Compound & Space group & Method & Remark & Volume [Å3/atom] & expt. \\
\hline
Ti3O5(OH)2 & C2/m & rev-vdW-DF2 & - & 11.7 & volume 11.31 Å³/atom (300 K, diffraction) \\
tetragonal KAg$_2$SbS$_4$ & I$\bar{4}$2m & rev-vdW-DF2 & - & 25.1 & volume 25.01 Å³/atom (diffraction) \\
Bi2WO6 & Pca21 & HSEsol & - & 13.5 & volume 13.53 Å³/atom (296 K, diffraction) \\
triclinic Tl$_4$Nb$_2$S$_{11}$ & P$\bar{1}$ & revPBE+D3 & D3 may have made this false; it relaxed far from the starting structure & 27.8 & volume 25.44 Å³/atom (diffraction) \\
orthorhombic As$_2$O$_5$ & P2$_1$2$_1$2$_1$ & DFT (r2SCAN) & - & 12.3 & volume 12.07 Å³/atom (diffraction) \\
orthorhombic RbCuZrS$_3$ & Cmcm & r²SCANh & - & 22.7 & - \\
cubic Laves phase LaAl$_2$ & - & RPBE & - & 23.1 & - \\
alpha-CdSO4 & Pmn21 & rev-vdW-DF2 & - & 12.3 & volume 12.12 Å³/atom (diffraction) \\